Simulation summary

DFT-PBEsol gives TaNiAl (space group Cmmm) an atomic volume of 14.1 A^3/atom.
DFT-PBE gives orthorhombic CoPtPdRu (space group Pmmm, orthorhombic) a volumetric mass density of 13.58 g/cm^3, an average nearest-neighbor distance of 2.689 Å, a unit-cell parameter a of 3.796 Å, a unit-cell parameter b of 3.808 Å, a c-axis lattice parameter of 3.904 Å and a ⟨d⟩ from the Ru site to its 12 NNs of 2.713 Å.
DFT-PBEsol gives Ti2V3MoN6 (space group P3m1) (at 15 GPa) an average DOS within approximately ±0.4 eV of the Fermi level of 0.641 states/eV per atom.
rigid-ion Morse (force field) predicts that rhombohedral MgZnO2 (space group R-3m, rhombohedral) (+2.4% biaxial strain in the (0001) plane, other dimensions held) has a ΔE vs. the undeformed cell of 13.49 meV per atom and a mean biaxial stress (tension positive) of 9.136 GPa.
HSE06@PBE predicts that CsAlO2 (space group Fd-3m) (+2% biaxial strain in the (001) plane, other dimensions held) has a calculated Eg^dir of 5.874 eV.
DFT-r2SCAN predicts that 2H delafossite copper(I) gallium oxide (+2% biaxial strain in the (0001) plane, other dimensions held) has a ΔE vs. the undeformed cell of 9.150 meV per atom and a mean biaxial stress (tension positive) of 6.439 GPa.
PET-OMAD-S+D3(BJ) (machine-learned potential) predicts that trigonal In4TeSeS2 (space group P3m1, trigonal) has a K0 of 35 GPa.
DFT-PBEsol gives tetragonal NaO (disodium peroxide) (space group P42/mmc, tetragonal) an atomic volume of 16.3 A^3/atom. In the lab, NaO (P-62m) shows a volume of 12.48 Å³/atom (diffraction).
DFT-PBE gives cubic SnSiO4 (space group F-43m, cubic) (at 5 GPa) a unit-cell parameter a of 8.061 Å, a volumetric mass density of 2.673 g/cm^3, an average nearest-neighbor distance of 1.649 Å and a ⟨d⟩ from the Sn site to its 4 NNs of 1.890 Å.
DFT-PBEsol predicts that TaNbAsP (space group Imm2) (+1.5% biaxial strain in the (010) plane) (remark: doubtful) has an average DOS within approximately ±0.2 eV of the Fermi level of 0.160 states/eV per atom.
Stillinger-Weber (force field) gives trigonal CdHgSeTe (space group P3m1, trigonal) (-1.5% uniaxial strain along [0001], other dimensions held) a lowest ω_opt(Γ) (< 0 if imaginary) of 52.24 cm⁻¹.
SCAN gives antifluorite Rb2Se (space group Fm-3m) (at 2 GPa) an atomic volume of 38.8 A^3/atom. As measured, Rb2Se (Fm-3m) at ambient pressure has a volume of 42.97 Å³/atom (diffraction).
DFT-PBE predicts that a two-dimensional (2D) nanosheet of WSe2 (tungsten(IV) selenide) (remark: without LO-TO splitting) has a highest Γ-point phonon frequency of 300 cm⁻¹.
DFT-PBE predicts that trigonal Sc2GaN3 (space group P-3m1, trigonal) (at 3 GPa) has a unit-cell parameter a of 3.146 Å, a c-axis lattice parameter of 7.550 Å, a volumetric mass density of 5.175 g/cm^3, an average nearest-neighbor distance of 2.199 Å and a ⟨d⟩ from the Ga site to its 6 NNs of 2.172 Å.
PBE+D4 gives monoclinic K6S2HCl (space group C2, monoclinic) (remark: doubtful) a directionally averaged hole effective mass (harmonic mean) of 5.186 mₑ.
PBE+D3(BJ) predicts that tetragonal KNa2AsO4 (space group I-42m, tetragonal) (on the lattice of KAg2AsO4) has a CBM effective mass of 0.45 mₑ.
CHGNet 0.3.0 (machine-learned potential) gives monoclinic ScGaO3 (space group Cm, monoclinic) (-0.8% biaxial strain in the (010) plane) an atomic volume of 11.5 A^3/atom.
DFT-PBE gives tetragonal IrCoNiSi6 (space group I4mm, tetragonal) (-1.5% biaxial strain in the (001) plane) a unit-cell parameter a of 3.811 Å, a c-axis lattice parameter of 17.15 Å, a volumetric mass density of 6.378 g/cm^3, an average nearest-neighbor distance of 2.348 Å, a shortest bond length from Co to its first coordination sphere of 2.310 Å and a longest Co bond length in the first coordination shell of 2.344 Å.
rev-vdW-DF2 gives trigonal Sc2Ge2Te5 (space group P-3m1, trigonal) (+0.5% uniaxial strain along [1-100]) a unit-cell parameter a of 4.184 Å, a c-axis lattice parameter of 17.04 Å, a volumetric mass density of 5.631 g/cm^3, an average nearest-neighbor distance of 2.917 Å, a shortest bond length from Te to its first coordination sphere of 2.844 Å and a longest Te bond length in the first coordination shell of 3.073 Å.
DFT-PBE gives tetragonal SrVBi2 (space group I4/mmm, tetragonal) (remark: doubtful: it includes the strain energy of another functional's geometry) a formation energy of -0.27 eV/atom.
DFT-PBE predicts that tetragonal MoCSi (space group I4mm, tetragonal) (-0.8% biaxial strain in the (001) plane) has an atomic volume of 11.8 A^3/atom.
MACE-MPA-0 (machine-learned potential) predicts that B2 CoAl (space group Pm-3m) (-1% uniaxial strain along [111]) (remark: without LO-TO splitting) has a highest Γ-point phonon frequency of 307 cm⁻¹.
DFT-r2SCAN predicts that monoclinic HfO2 (space group P21/c) (+2.4% biaxial strain in the (001) plane) (remark: doubtful) has a directionally averaged hole effective mass (harmonic mean) of 2.445 mₑ and a ΔE vs. the undeformed cell of 17.43 meV per atom.
DFT-r2SCAN predicts that rhombohedral HfMoCSi (space group R3m, rhombohedral) (on the lattice of TiMoCSi) has an average DOS within approximately ±0.2 eV of the Fermi level of 0.518 states/eV per atom and an average vF of 3.955 10⁵ m/s.